1. AlSn3Cu2 (No. 42): HSE06 density of states N(E) averaged over approximately EF ± 0.2 eV 0.286 states/eV per atom
2. SrCuAgGeS3Se (No. 1), external pressure of 8 GPa: HSE06 (remark: doubtful: this method may have relaxed the cell to another structure than the given one) calculated direct band gap 1.563 eV
3. TiMoNi (No. 69): EAM (force field) volume 14.7 Å³/atom
4. Y3Ir2Zn (No. 123): PBEsol ⟨ρλ⟩ (orientational average) 13.16 10⁻¹⁶ Ω m², basal-plane ρλ 10.65 10⁻¹⁶ Ω m², ρλ figure of merit for c-axis transport 24.96 10⁻¹⁶ Ω m²
5. AlBN2 (No. 26), (001) plane strained biaxially by +0.5%: PBEsol total energy per atom referenced to zero strain 0.677 meV per atom, avg. in-plane stress (+ = tension) 2.792 GPa
6. MnGa2Se4 (I-4), -2.4% biaxial strain in the (001) plane: HSE06 lattice parameter along the a axis 5.610 Å, length of lattice vector c 11.12 Å, density ρ 4.841 g/cc, average distance from each atom to its closest neighbor 2.437 Å, shortest Se–neighbor distance in the first coordination shell 2.418 Å, distance from Se to its farthest first-shell neighbor 2.550 Å [experiment: unstrained MnGa2Se4 (I-4): a = 5.676, c = 10.76 Å (diffraction)]
7. GeSb2Se4 (R-3m), at 1 GPa: r²SCAN+rVV10 ΔV/V0 -2.393 %
8. ordered Mg0.2Hg0.2Zn0.6S (No. 160): HSE06 calculated bandgap 2.01 eV
9. TaNbV3 (No. 8), external pressure of 3 GPa: SevenNet-0 (machine-learned potential) volume 15.3 Å³/atom
10. Ag2TeF6 (No. 162): AM05 frequency of the lowest Γ-point optical mode (negative values denote imaginary frequencies) -87.57 1/cm
11. B4P3Sb (No. 38), +1.5% axial strain in the [001] direction: HSEsol calculated direct band gap 1.236 eV
12. Na2ZnSnSeS3 (No. 8): r2SCAN conduction-band effective mass 0.26 m0
13. Bi2O2Te (No. 139), +3% axial strain in the [001] direction: r2SCAN (remark: without LO-TO splitting) highest optical phonon frequency at Γ 396 1/cm
14. Fe2Co3Ge (P-3m1), -3% uniaxial strain along [0001]: WC density of states N(E) averaged over approximately EF ± 0.2 eV 0.866 states/eV per atom, spin polarization near the Fermi level -57.82 %, maximum site-projected spin moment 2.759 Bohr magnetons
15. SbAsO4 (No. 88): HSE06 calculated bandgap 3.51 eV
16. Sr2Rh3Mg (No. 166): PBEsol+DMFT calculated bandgap 0.00 eV
17. ordered In0.2Al0.8Sb0.6As0.4 (No. 160): r²SCAN+SOC conduction-band effective mass 0.13 m0
18. YScIn2N4 (No. 25), uniaxial [001] strain of -3%, laterally clamped: GW (G0W0@HSE06) calculated direct band gap 3.046 eV
19. chalcopyrite CuInSe2, (110) plane strained biaxially by +2.4%, remaining dimensions unchanged: r2SCAN total energy per atom referenced to zero strain 11.79 meV per atom, avg. in-plane stress (+ = tension) 3.041 GPa
20. CaY2InC (No. 123): SevenNet-0 (machine-learned potential) elastic stiffness constant C44 29.28 GPa, Poisson's ratio (Hill) 0.277, polycrystalline longitudinal sound velocity 4.883 km s⁻¹, transverse acoustic velocity vT in polycrystalline form 2.711 km s⁻¹, Debye temperature derived from elastic moduli 310.3 K
21. AgAl (No. 59): PBEsol density of states N(E) averaged over approximately EF ± 0.4 eV 0.254 states/eV per atom, Voigt–Reuss–Hill shear modulus 41.85 GPa, Hill-averaged Young's modulus 111.0 GPa, Poisson's ratio (Hill) 0.326, polycrystalline longitudinal sound velocity 4.829 km s⁻¹, transverse acoustic velocity vT in polycrystalline form 2.452 km s⁻¹
22. ZrNbSi (No. 46), using the ZrWSi cell parameters: r2SCAN electron-phonon coupling constant λ 0.357, electron MFP at room temperature 6.163 nm
23. WMoSi2 (P-6m2): PET-OMAD-S (machine-learned potential) bulk modulus B 208 GPa
24. FrKAg2Te2 (P-3m1): PET-MAD-S 1.6 (machine-learned potential) bulk modulus B 24 GPa
25. Pt2Al3 (No. 139): PET-MAD-S 1.6 (machine-learned potential) frequency of the lowest Γ-point optical mode (negative values denote imaginary frequencies) 82.24 1/cm
26. HfWS2Te2 (No. 156): rVV10 volume 24.8 Å³/atom
27. LiAuAs2 (No. 12), using the LiAuP2 cell parameters: HSE06 calculated direct band gap 1.070 eV
28. ScZrRuCo (F-43m): RPA@r²SCAN formation energy from the elements -0.51 eV/atom
29. ZrS2 (No. 186), uniaxial [11-20] strain of +3%, laterally clamped: HSE06+D3 average distance from each atom to its closest neighbor 2.552 Å, shortest Zr–neighbor distance in the first coordination shell 2.552 Å, distance from Zr to its farthest first-shell neighbor 2.576 Å
30. Cs2SrPb2Se4 (No. 12): HSE06 volume 37.5 Å³/atom
31. YMn2Sn2 (No. 139), using the YMn2Ge2 cell parameters: PBEsol density of states N(E) averaged over approximately EF ± 0.2 eV 0.535 states/eV per atom, spin polarization near the Fermi level -20.43 %, maximum site-projected spin moment 1.924 Bohr magnetons
32. MgCd3SSe3 (R3m): r2SCAN formation energy from the elements -0.95 eV/atom